Crystal, Symmetry, Case, Theory, Result, observed
Mg2ZnO3, I4/mmm, biaxially strained by +2.25% in the (001) plane, PBEsol on HSE06 bands+SOC, isotropically averaged electron mobility μ_e at room temperature 213.3 cm²/(V s); average in-plane electron mobility at room temperature (strain plane) 214.4 cm²/(V s); out-of-plane component of the electron mobility μ_n under in-plane strain (300 K) 211.1 cm²/(V s), -
ZrPtGe, F-43m, -, LDA, CBM effective mass 1.12 mₑ, -
ZrTiN2, R3m, -, PBEsol, in-plane ρ_0 × λ (⊥ c) 13.05 10⁻¹⁶ Ω m²; ρ × λ parallel to the c axis 13.47 10⁻¹⁶ Ω m², -
calcite LuBO3, -, -, PBEsol, volume 11.2 Å³/atom, volume = 11.31 Å³/atom (diffraction)
cubic CaF2, -, pressure: 8 GPa, PBEsol, lattice constant a 5.281 Å; density 3.522 g/cm³; avg. NN distance r_NN 2.287 Å; d_min(Ca–first shell) 2.287 Å; distance from calcium to the furthest atom in its first coordination sphere 2.287 Å; ΔV/V -7.439 %, "CaF2 (Fm-3m) at ambient pressure: density = 3.18 g/cm³ (natural); CaF2 (fluorite, Fm-3m) at ambient pressure: a = 5.462 Å"
B2 WMo, -, -, EAM (force field), longitudinal sound velocity v_l (polycrystalline) 5.723 km s⁻¹; polycrystalline transverse sound velocity 3.067 km s⁻¹; Debye characteristic temperature from elastic data 405.5 K, -
BaPb2As2, P-3m1, -, PET-OMAD-S (machine-learned potential), elastic stiffness coefficient c44 20.72 GPa; ν_H 0.364, -
LaCd2Ge2, P-3m1, -, r²SCAN, electronic DOS in a window of about ±0.2 eV centered on the Fermi energy 0.469 states/eV per atom; Hill shear modulus 24.60 GPa; Young's modulus (Voigt–Reuss–Hill average) 65.33 GPa; elastic stiffness coefficient c11 107.3 GPa; elastic stiffness coefficient c12 41.25 GPa; elastic stiffness coefficient c13 44.03 GPa, -